First-principles data

| compound | space group | case | method | remark | result | observed |
|---|---|---|---|---|---|---|
| graphite (C) | P6_3/mmc | +0.75% uniaxial strain along [1-100] | rVV10 | - | average volume per atom 8.9 Å³ per atom | unstrained C (P63/mmc): volume 8.82 Å³/atom (diffraction) |
| CdSnO3 | R32 | - | SevenNet-l3i5 (machine-learned potential) | - | heat of formation -1.39 eV atom⁻¹ | - |
| MoVS2Se2 | P-6m2 | - | LDA | - | net spin moment 0.06 μ_B/atom | - |
| NbMoIr2Co4 | Amm2 | - | SevenNet-0 (machine-learned potential) | - | bulk modulus K 224 GPa | - |
| Ti4AuAsN2 | P-6m2 | - | r2SCAN | - | heat of formation -1.33 eV atom⁻¹ | - |
| 6H-ZnS | - | +2% biaxial strain in the (10-10) plane, other dimensions held | r2SCAN | - | theoretical bandgap energy 2.49 eV | unstrained ZnS (6H, P63mc): band gap 3.84 eV |
| PdNi2InSb | P3m1 | +3% biaxial strain in the (0001) plane | HSE06 | - | theoretical bandgap energy 0.00 eV | - |
| Mo4ZrSTe9 | Cm | - | LDA | - | near-Fermi-level density of states (DOS, window half-width ≈ 0.4 eV) 0.393 states/eV per atom | - |
| NiPt | P2/m | +1% uniaxial strain along [001] | PBEsol | - | maximum first-shell bond length around platinum 2.771 Å; average transverse strain -0.296 % | - |
| Gd2CN2O2 | P-3m1 | -0.75% biaxial strain in the (0001) plane | PBEsol+U | - | net spin moment 2.00 μ_B/atom | - |
| TaAs2 | C2/m | -1.5% uniaxial strain along [010] | PBEsol | - | average volume per atom 17.5 Å³ per atom | - |
| Rh7Tl | Fm-3m | - | HSE06 | - | bulk modulus K 250 GPa | - |
| Ti5Sn | Cmmm | - | r2SCAN+SOC | doubtful: the average over energy may be far from the value at the Fermi level itself, and can even change the other way | near-Fermi-level density of states (DOS, window half-width ≈ 0.2 eV) 1.058 states/eV per atom | - |
| Zr2CoNiSi2 | C2/m | +1.5% uniaxial strain along [100], other dimensions held | HSE06 | - | near-Fermi-level density of states (DOS, window half-width ≈ 0.2 eV) 0.375 states/eV per atom; E(ε) − E(0) 3.394 meV atom⁻¹; uniaxial stress (+ tensile, − compressive) 4.902 GPa | - |
| CsSrBi | P4/nmm | at 3 GPa | mBJ | - | average electron effective mass 0.25 m₀ | - |
| Mg4La2AuAg | Amm2 | +1.2% biaxial strain in the (010) plane | PET-MAD-S 1.6 (machine-learned potential) | - | average volume per atom 24.9 Å³ per atom | - |
| SrNb2O6 | Pbcn | on the lattice of CaNb2O6 | PBEsol | - | average electron effective mass 2.76 m₀ | - |
| Co8BC3 | C2/m | no spin | HSE12 | - | theoretical bandgap energy 0.00 eV | - |
| MgAgGaTe3 | Cm | - | GW (G0W0 from r2SCAN) | - | theoretical bandgap energy 1.24 eV | - |
| GaSiSbN4 | R3 | - | PBEsol | - | average volume per atom 17.1 Å³ per atom | - |
| C5H5FIN | P2_1/m | at 3 GPa | rVV10 | - | average volume per atom 11.2 Å³ per atom | - |
| TiVHf2S8 | P-3m1 | - | PBEsol+SOC | - | net spin moment 0.08 μ_B/atom | - |
| B2 PdAl | Pm-3m | +1% uniaxial strain along [111], other dimensions held | r2SCAN+rVV10 | - | near-Fermi-level density of states (DOS, window half-width ≈ 0.2 eV) 0.300 states/eV per atom; avg. Fermi velocity v_F 10.98 10⁵ m/s; E(ε) − E(0) 1.282 meV atom⁻¹; uniaxial stress (+ tensile, − compressive) 2.967 GPa | - |
| Rb2SBr4 | I4/mmm | +1.5% shear strain between [100] and [001] | LDA | doubtful | hole effective mass m_h* harmonically averaged over directions 6.724 m₀ | - |
| LaNiSnGe2 | I4mm | - | SevenNet-l3i5 (machine-learned potential) | - | lowest Γ-point phonon frequency excluding acoustic modes (imaginary reported as negative) 58.21 1/cm | - |
| HfRh4Cu2Si | P4/mmm | - | optB88-vdW | - | heat of formation -0.57 eV atom⁻¹ | - |
| SnGe2STe2 | P-3m1 | at 3 GPa | PET-MAD-S 1.6 (machine-learned potential) | - | average volume per atom 24.6 Å³ per atom | - |
| KCN | R3m | - | r2SCAN | - | average electron effective mass 0.93 m₀ | - |
| C16Cl8N2 | P-1 | - | HSE06+D3(BJ) | doubtful | hole effective mass m_h* harmonically averaged over directions 5.030 m₀ | - |
| Ag2GeSTe2 | Cmc2_1 | +1.6% uniaxial strain along [100], other dimensions held | PBEsol | - | power reflection coefficient at 589 nm 29.58 %; refractive index n (λ = 589 nm) 2.895; extinction coefficient at 589 nm 1.128; refractive index n (λ = 193 nm) 1.541; extinction coefficient at 193 nm 1.936 | - |
| Ca2CrO4 | I4/mmm | +3% shear strain between [110] and [001] | PBEsol | - | theoretical bandgap energy 0.00 eV | - |
| Ga5Sb3N5As3 | Pm | - | PBEsol | - | heat of formation 0.17 eV atom⁻¹ | - |